Computed values

Pa3CsO2N4 (P21/c, no. 14); r²SCAN+rVV10; total magnetic moment per atom: 0.0 μB per atom
SrB7C2N4H3 (P1, no. 1); hybrid DFT (HSE06); average volume per atom: 11 Å^3/atom
CdCu4Mg3P4 (Pm, no. 6); HSEsol; computed smallest direct band-gap energy E_g,dir: 1.01 eV; computed energy gap including spin-orbit interaction: 0.13 eV; volumetric mass density: 5.26 g/cc; energy relative to the most stable decomposition products: 24 meV per atom
Ag2Te4O11 (Pmmn, no. 59); DFT (r2SCAN); E_f: -0.8 eV per atom
Tl3Pd13 (Pmm2, no. 25); DFT (r2SCAN); bulk modulus B_0: 154 GPa
BaCu7HgIn7O16 (C2/m); hybrid DFT (HSE06); computed band-gap energy: 1.7 eV
ordered Sc2Te0.5S2.5 (C2, no. 5); G0W0 with spin-orbit coupling; computed band-gap energy: 2.2 eV
ordered In0.8Al0.2N (C2221, no. 20); DFT (r2SCAN); total magnetic moment per atom: 0.0 μB per atom
Bi2LaO3N (P21/m, no. 11); r²SCAN+rVV10; average volume per atom: 18 Å^3/atom
PbMoTaHf (C2/m, no. 12); DFT (r2SCAN); computed band-gap energy: 0.0 eV
Sn4Zr5O15 (P-1, no. 2); DFT (r2SCAN); total magnetic moment per atom: 0.0 μB per atom
AlYO3 (C2/c, no. 15); DFT (r2SCAN); average volume per atom: 10 Å^3/atom; vs experimental value: AlYO3 (P63/mmc): volume = 12.34 Å³/atom (diffraction)
Ge2ON2 (Cmc21, no. 36); G0W0 with the Bethe-Salpeter equation (from r²SCAN) (remark: estimated for the indirect exciton, with the direct one at 4.95 eV); computed G0W0+BSE optical gap: 4.74 eV
Nb2CSe2 (P-3m1); DFT (r2SCAN); average volume per atom: 18 Å^3/atom
Li3NbO4 (I-42m); r²SCAN, Reuss's bound at 300 K; r2SCAN Reuss-averaged bulk modulus at 300 K: 59.8 GPa
Sn3Ir4LaSb9 (R3, no. 146); r²SCAN+rVV10; E_f: -0.5 eV per atom